{"formula": "Ni₂PdS₄", "sg": "Cmmm, orthorhombic", "case": "under an applied pressure of 6 GPa", "xc": "DFT (r2SCAN)", "mean atomic volume [Å³/atom]": 15}
{"formula": "SO₃", "sg": "P2₁/c, monoclinic", "xc": "r2SCAN+D3(BJ)", "remark": "doubtful", "mean atomic volume [Å³/atom]": 13, "lab value": "volume = 13.78 Å³/atom (diffraction)"}
{"formula": "Hf₃Sn", "sg": "Pm-3n, cubic", "xc": "rev-vdW-DF2", "incompressibility [GPa]": 116}
{"formula": "PtAu₂In", "sg": "P4/mmm, tetragonal", "xc": "MACE-MPA-0 (machine-learned potential)", "mean atomic volume [Å³/atom]": 18}
{"formula": "Y₂ZrN₃", "sg": "P-3m1, trigonal", "case": "under an applied pressure of 12 GPa", "xc": "DFT (r2SCAN)", "lattice parameter a [Å]": 3.306, "cell length c [Å]": 8.175, "volumetric mass density [g cm⁻³]": 6.675, "average nearest-neighbor distance ⟨d_NN⟩ [Å]": 2.317, "minimum distance from Y to its nearest neighbors [Å]": 2.358, "distance from Y to its farthest first-shell neighbor [Å]": 2.404}
{"formula": "CaMg₂CdO₄", "sg": "Cmmm, orthorhombic", "case": "+3% (001) biaxial strain, out-of-plane dimension fixed", "xc": "PBEsol+D3(BJ)", "direction-averaged optical dielectric constant": 4.180, "mean long-wavelength refractive index": 2.045}
{"formula": "ScPtAs", "sg": "F-43m, cubic", "xc": "LAK", "mean atomic volume [Å³/atom]": 20}
{"formula": "Ga₂Si₂S₃O₃", "sg": "P1, triclinic", "xc": "DFT (r2SCAN)", "mean atomic volume [Å³/atom]": 16}
{"formula": "TiTa₂Mo", "sg": "Immm, orthorhombic", "xc": "DFT (LDA)", "N(E) within ~0.4 eV of E_F [states/eV per atom]": 1.173}
{"formula": "Sn₂Ge₅C", "sg": "Cmm2, orthorhombic", "xc": "DFT (r2SCAN)", "N(E) within ~0.4 eV of E_F [states/eV per atom]": 0.134, "highest phonon frequency at q = 0 for the cell used in the calculation [cm⁻¹]": 493.9}
{"formula": "SrMg2Bi2", "sg": "I4/mmm", "case": "+1% biaxial strain in the (001) plane", "xc": "DFT (r2SCAN)", "strain energy per atom [meV/atom]": 1.527, "half-trace of the in-plane stress tensor (compression negative) [GPa]": 0.773}
{"formula": "BeZn2Te3", "sg": "P3m1", "xc": "HSEsol", "calculated VBM–CBM gap [eV]": 2.6}